compound; space group; system; measured; functional; remark; result
ScIrGa₂ (001); P2₁/m, No. 11; 9.6 Å thick layer; -; PBEsol; -; surface energy 1.3 J/m2
ZnIn₂S₄; -; neutral sulfur monovacancy (next to 3 Zn) in a sheet, 28-atom supercell, referenced to the pure elements; -; MACE-MPA-0 (machine-learned potential); -; defect formation energy 0.9 eV
Sc4AgAl3; Pmmm; neutral Al-on-Sc antisite (next to 8 Al), 32-atom cell; -; r²SCAN+SOC; -; density of states within about 0.4 eV of the Fermi level 0.613 states/eV per atom
Co₂PdNi₄ (11-20); R-3m, No. 166; 3.8 Å thick layer; -; r²SCAN+rVV10; doubtful: it includes the strain energy of another functional's geometry; surface energy 2.5 J/m2
Mg₃Y₃IrCuZn; P3, No. 143; neutral yttrium monovacancy, supercell of 27 atoms; -; HSE06; -; density of states within about 0.4 eV of the Fermi level 0.625 states/eV per atom
CdHg₃ZnTe₅; Cm, No. 8; neutral mercury monovacancy (site 1 of 3), 30-atom supercell, referenced to the pure elements; -; r²SCAN+SOC; doubtful: it includes the strain energy of another functional's geometry; defect formation energy 1.4 eV
Sn4RuP4; P1; -; -; PET-OMat-S (machine-learned potential); -; energy of formation -0.1 eV/atom
LiAuP₂; C2/m, No. 12; cadmium replacing gold, 1 in every 12 substituted; -; HSE06; doubtful: it includes the strain energy of another functional's geometry; substitution energy 0.9 eV
Ba2NH; P-3m1; -; -; r2SCAN; -; "elastic constant C44 15.87 GPa; Poisson's ratio (Hill average) 0.269; longitudinal speed of sound in a polycrystal 3.335 km/s; transverse speed of sound in a polycrystal 1.876 km/s; elastic Debye temperature 218.4 K"
Ni₄SnSiO₈; F-43m, No. 216; -; -; PBEsol; -; mean electron mass 0.64 m_e
ScZrRuIn (110); P4mm, No. 99; 9.1 Å thick layer; -; r²SCAN+SOC; -; work function 4.1 eV
Ca5Ge3O11; P-1; P substituting for O (site 4 of 11), 1 in 22; -; GW (G0W0@r²SCAN); -; theoretical gap between filled and empty levels 2.658 eV
CdHg₂Se₂Te (100); Cmc2₁, No. 36; 6.6 Å thick layer; -; PBEsol; -; surface energy 0.2 J/m2
stannite Cu₂CdSnSe₄; -; -; -; optPBE-vdW; -; theoretical gap between filled and empty levels 0.000 eV
Zr₃V₃C; Fd-3m, No. 227; nitrogen replacing carbon, 1 in every 4 substituted; -; PBEsol; -; density of states within about 0.4 eV of the Fermi level 1.176 states/eV per atom
Fe₃As (10-10); P6₃/mmc, No. 194; 4.3 Å thick layer; -; PBEsol+SOC; -; net moment 1.7 μB/atom
YNiAl3; Pnma; (001) surface, 5.3 Å film; -; HSEsol; -; work function 3.2 eV
Mg2HgZnS4; P3m1; (11-20) surface, 9.9 Å film; -; PBEsol; -; theoretical smallest direct gap 1.812 eV
In₄AlAs₄Sb; I-4m2, No. 119; neutral arsenic self-interstitial, 30-atom supercell, referenced to the pure elements; -; PBEsol; -; defect formation energy 2.1 eV
Ag₂TeO₃ (001); P2₁/c, No. 14; 3.6 Å thick layer; -; HSE06; -; ionization energy 5.3 eV
Ba₃SrTa₂O₉; P-3m1, No. 164; cesium replacing barium (12-fold site), x_Cs = 16.7%; -; HSE06; -; "net spin moment of the cell 1 μB; largest spin moment on one atom 0.266 μB"
orthorhombic LuFeO₃ (100); -; 11.0 Å thick layer; LuFeO3 (hexagonal, P63cm): work function 4.6 eV (film, (001) face, UPS); optPBE-vdW; doubtful; work function 4.8 eV
Ca₂Hf₂Ge₂O₉Cl; P1, No. 1; intermediate pair; -; HSE06; doubtful: it includes the strain energy of another functional's geometry; interaction energy of the pair (negative for attraction) -3.297 eV
Pt₂Cu₅Ge; Pbam, No. 55; palladium replacing platinum, 1 in every 8 substituted; -; PBEsol; -; substitution energy 0.0 eV